Computed values

## K₄CdAsP(112̄0) surface (space group R3m)
r²SCAN results
E_surf: 0.30 J m⁻²

## NaFeGa₄O₈ (space group Pm)
r²SCAN+U results
shear modulus: 76 GPa
E-modulus: 199 GPa

## Gd₂MgO₄ (space group Fd3̄m)
r²SCAN results
formation energy: -3.28 eV atom⁻¹

## Ba2MnAuTe2F3 (space group C2/m)
r²SCAN+rVV10 results
K_0: 34 GPa

## Na₂FeRh₃O₇ (space group P6₃/mmc)
r²SCAN+U results
K_0: 155 GPa

## LiNi₃O₄ (space group I4₁)
r²SCAN+U results
shear modulus: 95 GPa
E-modulus: 240 GPa

## CuAuGe (space group P4/nmm)
r²SCAN results
formation energy: 0.08 eV atom⁻¹

## Li₄Ca₇LaNi₄N₈ (space group P4̄)
r²SCAN results
maximum local magnetic moment: 0.59 μB
magnetization: 0.10 T
absolute spin polarisation at the Fermi level: 100 %
energy change from FM to the most stable non-FM ordering: 5 meV per magnetic atom

## Cr₂Mn₃H₅ (space group I4/mmm)
r²SCAN results
mass density: 6.42 g/cm3
cohesive energy: 2.84 eV atom⁻¹
total DOS at the Fermi energy: 0.332 per eV per atom

## Li₂CaC₄ (space group Pnma)
diffusion Monte Carlo on cohesion (with LDA's fixed nodes) results
cohesive energy E_coh from diffusion quantum Monte Carlo: 5.13 eV atom⁻¹

## Cs₂MnCl₇ (space group I4/mmm)
HSE results
remark: the magnetic order is undecided
maximum local magnetic moment: 3.69 μB
magnetization: 0.00 T
energy change from FM to the most stable non-FM ordering: 0.0 meV per magnetic atom

## Pr₃Lu₃CrSbTe (space group P6̄2m)
r²SCAN results
remark: 4f moments left out
magnetization M: 0.00 μB/atom

## K2TlBi2F10 (space group P4/m)
r²SCAN results
magnetization M: 0.00 μB/atom

## WO₃ (space group P6₃)
r²SCAN+rVV10 results
atomic volume: 14.6 Å³/atom
measured: WO3 (P21/c): volume 13.22 Å³/atom (diffraction)

## Mg₂ZrAu (space group C2/m)
r²SCAN results
atomic volume: 20.7 Å³/atom

## YFe₃Co₂ (space group P6/mmm)
r²SCAN+rVV10 results
atomic volume: 14.4 Å³/atom

## AcAgS₂(011̄2) surface (space group R3̄m)
r²SCAN+rVV10 results
E_surf: 0.45 J m⁻²

## MgGeO₂(OH)₂ (space group P2₁)
HSE06+D3 results
calculated band gap E_g: 5.65 eV

## ThO2 (space group Fm-3m)
r²SCAN results
magnetization M: 0.00 μB/atom

## Cu2Au4O3 (space group Pm)
r²SCAN results
remark: the magnetic order is undecided
magnetization M: 0.21 μB/atom

## OsGaAl(010) surface (space group Fdd2)
r²SCAN results
WF: 4.72 eV

## HfSiF₈ (space group P4₂/m)
r²SCAN+rVV10 results
mass density: 4.05 g/cm3
energy relative to the most stable decomposition products: 73 meV per atom
cohesive energy: 5.55 eV atom⁻¹

## Ba₂CuZrN₃ (space group Pmma)
r²SCAN+rVV10 results
magnetization M: 0.00 μB/atom

## Ca3MoO5 (space group P3)
r²SCAN results
calculated band gap E_g: 0.58 eV

## BiTeS₄ (space group P1)
r²SCAN+rVV10 results
atomic volume: 27.1 Å³/atom

## BaLu2S4 (space group Pnma)
an optimally tuned hybrid (PBE-based, with a spin-orbit correction) results
calculated E_g,dir − E_g,fund (OT hybrid functional): 0.00 eV

## YCuO₃ (space group P6₃cm)
r²SCAN results
formation energy: -2.24 eV atom⁻¹

## MoMn₃AlAs₄ (space group P4/m)
r²SCAN+rVV10 results
maximum local magnetic moment: 3.46 μB
magnetization: 0.00 T
absolute spin polarisation at the Fermi level: 0.00 %
energy change from FM to the most stable non-FM ordering: -66 meV per magnetic atom

## NiSc₂SbO₆ (space group P1)
r²SCAN+U+rVV10 results
maximum local magnetic moment: 1.70 μB
magnetization: 0.00 T
energy change from FM to the most stable non-FM ordering: -9 meV per magnetic atom

## IrPtSnSiSb (space group P3̄m1)
r²SCAN+rVV10 results
atomic volume: 20.2 Å³/atom

## NaReSiO₆ (space group P2/c)
r²SCAN+rVV10 results
magnetization M: 0.00 μB/atom

## MgGa₂GeO₆ (space group R3)
r²SCAN results
formation energy: -2.19 eV atom⁻¹